DFT results

monoclinic TiNbN₂ (space group C2/m), +1.5% [010] uniaxial strain; PBEsol; volume per atom 10 Å³/atom
tetragonal PbZn₄Se₅ (space group I4/mmm), at 4.5 GPa; PBE; volume per atom 20 Å³/atom
rhombohedral Li₂TaNbO₆ (space group R3), biaxially strained by +0.75% in the (101̄0) plane; MACE-MPA-0 (machine-learned potential); volume per atom 12 Å³/atom
Ga5AlP6 (space group Pm); PBEsol; volume per atom 20 Å³/atom
tetragonal Pb₂TiTaO₆ (space group P4/mmm); PBE; volume per atom 13 Å³/atom
trigonal CrTiNbN₃ (space group P3m1); PET-OMat-S (machine-learned potential); volume per atom 10 Å³/atom
orthorhombic Sr₃Fe₂O₅ (space group Immm), biaxially strained by -0.5% in the (001) plane; PBEsol; volume per atom 13 Å³/atom
monoclinic InGa₅N₆ (space group Cm); GFN1-xTB (tight binding); volume per atom 14 Å³/atom
hexagonal RuCoSn₂ (space group P6/mmm); PBEsol; volume per atom 18 Å³/atom
B2 ruthenium monoaluminide (space group Pm3̄m), at 7.5 GPa; PBE; volume per atom 13 Å³/atom; vs measured: RuAl (Pm-3m) at ambient pressure: volume = 13.39 Å³/atom (diffraction)
WMoO5 (space group C2/m), C2/m order with 71% unlike pairs; PET-OMat-S (machine-learned potential); volume per atom 14 Å³/atom
CuAu-ordered InGaP2 (space group P-4m2); PBE; volume per atom 24 Å³/atom
hexagonal diamond elemental silicon (space group P6₃/mmc); CHGNet 0.3.0 (machine-learned potential); volume per atom 20 Å³/atom; vs measured: Si (Fd-3m): volume = 20.02 Å³/atom (diffraction)
orthorhombic TiGe₂O₆ (space group C222); rigid-ion Morse (force field); volume per atom 18 Å³/atom
monoclinic RuCo₅ (space group C2/m), biaxially strained by -3% in the (100) plane; PBEsol; volume per atom 10 Å³/atom
tetragonal TiTaNbCo₉ (space group P4mm), biaxially strained by -1% in the (001) plane; PBE; volume per atom 12 Å³/atom
rock-salt hafnium(IV) carbide, biaxially strained by +1.5% in the (110) plane; PBE; volume per atom 13 Å³/atom
CoNi4Si10 (space group R-3m); GFN1-xTB (tight binding); volume per atom 15 Å³/atom
orthorhombic NbMo (space group Cmmm), biaxially strained by +1.5% in the (100) plane; PBEsol; volume per atom 17 Å³/atom
chalcopyrite CGSe; SevenNet-l3i5 (machine-learned potential); volume per atom 23 Å³/atom; vs measured: volume = 21.76 Å³/atom (293 K, diffraction)
rhombohedral HfTi₄C₂N₃ (space group R3m); GFN1-xTB (tight binding); volume per atom 10 Å³/atom
Rb2SrSnIBr5 (space group Pmmm); PBEsol; volume per atom 41 Å³/atom
trigonal Ge₂Al₂Te₅ (space group P3̄m1); LDA; volume per atom 26 Å³/atom
SrCuSb (space group P63/mmc); PBEsol; volume per atom 25 Å³/atom
trigonal ordered Ga₀.₅Al₀.₅Sb (space group P3m1); PET-MAD-S 1.6 (machine-learned potential); volume per atom 29 Å³/atom
rhombohedral In₂GaAlO₆ (space group R3), biaxially strained by -1.5% in the (0001) plane; PBEsol; volume per atom 10 Å³/atom
A15 V₃Au; MACE-MPA-0 (machine-learned potential); volume per atom 15 Å³/atom; vs measured: V3Au (Pm-3m): volume = 15.57 Å³/atom (diffraction)
α-germanium(II) telluride (space group R3m), biaxially strained by -1.6% in the (112̄0) plane; PET-OMat-S (machine-learned potential); volume per atom 28 Å³/atom; vs measured: unstrained GeTe (Fm-3m): volume = 27.16 Å³/atom (diffraction)
monoclinic YScN₂ (space group P2/m); PET-MAD-S 1.6+D3(BJ) (machine-learned potential); volume per atom 13 Å³/atom
W4S3Se5 (space group P3m1); PET-OMat-S+D3(BJ) (machine-learned potential); volume per atom 19 Å³/atom
delta-titanium(II) hydride, +2.4% [111] uniaxial strain; PBEsol; volume per atom 7 Å³/atom; vs measured: unstrained TiH2 (Fm-3m): volume = 7.25 Å³/atom (diffraction)
tetragonal FeGa₂Te₄ (space group P4̄2m); SevenNet-0 (machine-learned potential) (remark: not the ground state); volume per atom 31 Å³/atom